| crystal | space group | case | functional | remark | result | experiment |
|---|---|---|---|---|---|---|
| Ge2SSe | P21/m | sheet, 1 layer | rev-vdW-DF2 | - | IP 4.80 eV | Ge2SSe (alloy, Pnma): ionisation energy = 5.6 eV (XPS) |
| orthorhombic tin(II) selenide | Pnma | 2D sheet, 4 layers thick | GGA-PBEsol | - | theoretical E_g (direct) 0.901 eV | bulk SnSe (orthorhombic layered, Pnma): smallest direct gap = 1.06 eV (single crystal, 300 K, spectroscopic ellipsometry) |
| ZrTiGe2Si2 | F222 | - | GGA-PBE | - | bulk elastic modulus 122 GPa | - |
| TiO2 (titania) | Fd-3m | gallium on the titanium site, 1 out of 8 | revPBE | - | net spin magnetic moment per cell 0.987 μB; maximum site-projected spin moment 0.092 μB | - |
| HfTiN | Pmn21 | neutral nitrogen interstitial, pure-element reservoirs, 24-atom supercell | r²SCAN | doubtful: it includes the strain energy of another functional's geometry | ΔE_f -3.10 eV | - |
| SiGeC2 | P-4m2 | - | HSE06@PBE | - | theoretical bandgap energy 2.31 eV | - |
| Sn2GeSiO8 | P2/m | neutral Sn-on-Si antisite, 48-atom cell | GGA-PBEsol | - | theoretical largest energy gap near the Fermi level 1.549 eV; theoretical E_gap (HOMO-LUMO) 1.549 eV | - |
| 2H-aluminium phosphide(10-10) surface | - | 10.0 Å thin film | HSE | - | theoretical bandgap energy 2.59 eV | bulk AlP (zincblende, F-43m): band gap = 2.41 eV (298 K, indirect) |